monoclinic GeSi3Ta2 (C2)
functional: DFT-LDA
density of states N(E) averaged over approximately E_F ± 0.2 eV: 0.288 states/eV per atom

cubic Lu4NO3 (Pm-3m)
functional: SevenNet-0 (machine-learned potential)
E_form: -2.62 eV atom⁻¹

trigonal AgZn2 (P-3m1)
functional: DFT-LDA
calculated VBM–CBM gap: 0.00 eV

trigonal S2Se4Zr3 (P3m1)
functional: MACE-MPA-0+D3(BJ) (machine-learned potential)
min. optical phonon freq. at Γ (imag. as negative): 18.34 1/cm

monoclinic Cu2S4SiZn (Pc), under uniaxial strain of +2% in the [100] direction, other dimensions fixed
functional: GGA-PBEsol
elastic strain energy: 3.821 meV per atom
uniaxial stress (+ tensile, − compressive): 3.437 GPa

orthorhombic Ru3Zn (Pmmm)
functional: PBEsol+DMFT
maximum long-time d-shell magnetic moment in the paramagnetic phase: 0.179 Bohr magnetons
largest equal-time local magnetic moment of any d shell: 1.566 Bohr magnetons
m*/m_band: 1.253

monoclinic AgO3Ta (C2/m), biaxial ε_∥ = +1.6%, (010) plane
functional: GGA-PBEsol
low-frequency dielectric constant: 14.1
lab value: unstrained AgO3Ta (R3c): static permittivity 150 (powder, dielectric measurement at 1 MHz)

orthorhombic CSi2Sn (Fmm2)
functional: GGA-PBEsol
E_form: 0.40 eV atom⁻¹